formula & symmetry & case & theory & volume [Å³/atom] & experiment \\
\hline
BaZrO3 & I4/mcm & - & rVV10 & 15.2 & BaZrO3 (Pm-3m): volume 14.73 Å³/atom (diffraction) \\
Al$_{2}$AsSb & P$\bar{4}$m2 & -2.4% equibiaxial strain in (001) & r2SCANh & 25.2 & - \\
RbNa$_{2}$H$_{3}$ & Immm & - & r2SCAN+D4 & 18.1 & - \\
TiWNbC$_{3}$ & P3m1 & - & HISS & 10.3 & - \\
K$_{2}$SbO$_{3}$F & I4mm & - & AM05 & 15.3 & - \\
AgCuIn2S2Te2 & C2 & - & LDA & 25.7 & - \\
In$_{2}$BNSb$_{2}$ & Cm & - & r2SCAN+SOC & 22.0 & - \\
trigonal ordered ZrS0.5Se0.5Te & P3m1 & +0.5% axial strain in the [11-20] direction & vdW-DF3-opt2 & 26.9 & - \\